γ-Si3N4 [Fd-3m] by PBE+D4 (remark: doubtful: it includes the strain energy of another functional's geometry) => formation energy -1.17 eV/atom; vs experiment: formation enthalpy = -776 kJ/mol (powder, oxide melt drop solution calorimetry)
ordered Hg₀.₈Zn₀.₂S [#160], -2.4% equibiaxial strain in (101̄0) by DFT (PBE) => lattice parameter a 4.211 Å, length of lattice vector c 49.98 Å, theoretical density 6.852 g/cc, average nearest-neighbor distance 2.495 Å, shortest S–neighbor distance in the first coordination shell 2.328 Å, longest S–neighbour distance in the first coordination sphere 2.567 Å
Sr5V2InO10 [I4/mmm] by r2SCAN meta-GGA => max. atomic spin moment m_s 1.410 μ_B
ordered GaSe₀.₅S₀.₅ [#156], ε_[112̄0] = +2%, uniaxial by PBE+D3(BJ) => electron effective mass m* 0.16 mₑ
CoPtGeSi [#26] by SevenNet-0 (machine-learned potential) => frequency of the lowest Γ-point optical mode (negative values denote imaginary frequencies) 64.47 cm^-1
CrF₂ [#14] by DFT (PBEsol) => cell volume per atom 13.0 Å³ per atom; vs experiment: volume = 12.96 Å³/atom (diffraction)
AlInO₃ [#194], pressurized to 1.5 GPa by PW91 => calculated minimum direct band gap 2.759 eV
D019 GaTi₃, ε_[112̄0] = -1.5%, uniaxial by r2SCAN meta-GGA => lattice parameter a 5.695 Å, length of lattice vector c 4.627 Å, theoretical density 5.514 g/cc, average nearest-neighbor distance 2.767 Å, shortest Ti–neighbor distance in the first coordination shell 2.753 Å, longest Ti–neighbour distance in the first coordination sphere 2.934 Å; vs experiment: unstrained GaTi3 (D0_19 (Ni3Sn type), P63/mmc): a = 5.76 Å
Co2Ni [Cm], +3% uniaxial strain along [001] by r2SCAN meta-GGA => cell volume per atom 10.7 Å³ per atom
SnCuF₆ [#148] by DFT (PBEsol) => cell volume per atom 13.4 Å³ per atom; vs experiment: volume = 13.12 Å³/atom (diffraction)
WNbCAs [#51] by SCAN => mean density of states in a window of roughly ±0.2 eV centred on E_F 0.506 states/eV per atom
TiNiCdTe₄, free-standing 2D crystal, +1% in-plane biaxial strain by DFT (PBE) => mean density of states in a window of roughly ±0.2 eV centred on E_F 0.837 states/eV per atom, degree of spin polarisation around E_F -1.50 %, max. atomic spin moment m_s 0.172 μ_B, strain energy per atom 0.890 meV/atom, mean in-plane stress (σ_xx + σ_yy)/2 (negative in compression) 0.924 N/m